Formula; Symmetry; System; Functional; Remark; Result; observed
Bi3 Sb1 Tl4; I4/mmm; -; PBEsol; -; electronic density of states near the Fermi level (within about 0.2 eV) 0.471 states/eV per atom; -
ordered ZrVSi0.5Ge0.5; I4mm; -; PBEsol; -; electronic density of states near the Fermi level (within about 0.2 eV) 0.575 states/eV per atom; -
Pb2SnCd2Te5; R3m; -; vdW-DF2; doubtful: it includes the strain energy of another functional's geometry; ΔHf -0.23 eV/atom; -
Fe7 Ni3; C2/m; -1% axial strain in the [001] direction; MACE-MPA-0 (machine-learned potential); -; cell volume per atom 11.5 Å3/atom; -
MgHg3S4; R3m; +1.5% biaxial strain in the (11-20) plane; GAM; -; cell volume per atom 27.2 Å3/atom; -
Au1 Zn1; P21/m; -; r2SCAN; -; calculated bandgap 0.00 eV; Au1 Zn1 (CsCl type, Pm-3m): band gap = 0 eV (a metal, no gap)
MoSeTe; C2/m; -; r2SCAN+rVV10; -; θD from the mean sound velocity 196.6 K; -
ordered Mg0.25Cd0.25Zn0.25Hg0.25Te; Pmm2; +1% axial strain in the [010] direction; PET-MAD-S 1.6 (machine-learned potential); -; cell volume per atom 33.2 Å3/atom; -
Co3Zn4; R-3m; on the lattice of Ir3Zn4; LDA; doubtful: a control may not isolate what it is meant to, or may not be quite as described; "electronic density of states near the Fermi level (within about 0.2 eV) 1.474 states/eV per atom; spin polarization P close to the Fermi level -62.74 %; largest single-site spin moment (m_max) 1.150 μB"; -
Al3 Ni1; Pmmm; +1.6% equibiaxial strain in (001); EAM (force field); without LO-TO splitting; highest optical phonon frequency at Γ 381 1/cm; -
Cu1 Li8; I4/mmm; -; LDA; -; electronic density of states near the Fermi level (within about 0.2 eV) 0.478 states/eV per atom; -
Mo3 S2 Se2 Te2; P3m1; -; LDA; -; calculated bandgap 0.00 eV; -
ordered Cd0.5Zn0.5Se; P3m1; -; MACE-MPA-0 (machine-learned potential); -; cell volume per atom 26.9 Å3/atom; -
K2NiF4-type Ca2GeO4; -; +1.5% equibiaxial strain in (001); r2SCAN; -; "hole effective mass (harmonic mean over directions) 1.288 m0; E(ε) − E(0) 3.816 meV/atom; average in-plane stress (σxx + σyy)/2 (tensile > 0) 3.751 GPa"; -
ordered Sr0.25Ca0.75Cu; P3m1; +2% strain along the [1-100] axis, no transverse cell relaxation; BEEF-vdW; -; electronic density of states near the Fermi level (within about 0.2 eV) 0.554 states/eV per atom; -
K2NiF4-type La2NiO4; -; +4.5% axial strain in the [001] direction; r2SCAN; "not the ground state; doubtful: two programs disagree under PBEsol"; E(ε) − E(0) 16.81 meV/atom; -
ordered Ga0.75Al0.25N; P3m1; +1.6% axial strain in the [0001] direction; r2SCAN; -; calculated bandgap 2.57 eV; Ga0.75Al0.25N (alloy, amorphous): optical gap = 4.1 eV (film, from transmission cutoff near 300 nm, UV-visible transmission)
Ag1 H4 Li3 Se4; P2; -; PET-OMAD-S (machine-learned potential); doubtful: it relaxed to a cell whose proportions differ from the given one's by over 8%; K0 19 GPa; -
Al6 Ca1 Sc1; P4/mmm; -; vdW-DF-C09; -; electronic density of states near the Fermi level (within about 0.2 eV) 0.352 states/eV per atom; -
ordered Ba0.25Sr0.75S; P4/mmm; -; AM05; -; "elastic modulus C13 17.43 GPa; elastic modulus C33 115.3 GPa; elastic modulus C44 23.34 GPa; Hill-averaged Poisson ratio 0.241; longitudinal wave speed cL in a polycrystal 4.894 km s⁻¹; transverse wave speed cT in a polycrystalline solid 2.859 km s⁻¹"; -
Co1 Ir1 Ti4; P4/mmm; -; SevenNet-0 (machine-learned potential); -; softest optical mode frequency at q = 0 (negative if unstable) 72.05 1/cm; -
Ta1 Ti5; P-62m; -; HSE12s; -; calculated bandgap 0.00 eV; -
F6 Sr1 W1; Fm-3m; starting from the Fm-3m structure; LDA; -; ΔHf -3.05 eV/atom; -
paramontroseite VO2; Pnma; -; r2SCAN; -; "lattice constant a 9.285 Å; b-axis length 2.835 Å; c lattice constant 4.808 Å; calculated density 4.353 g/cm3; average nearest-neighbor distance 1.845 Å; shortest O–neighbor distance in the first coordination shell 1.835 Å"; a = 9.39, b = 2.93, c = 4.89 Å (diffraction, on the paper's own axes), density = 4 g/cm³ (paramontroseite, orthorhombic)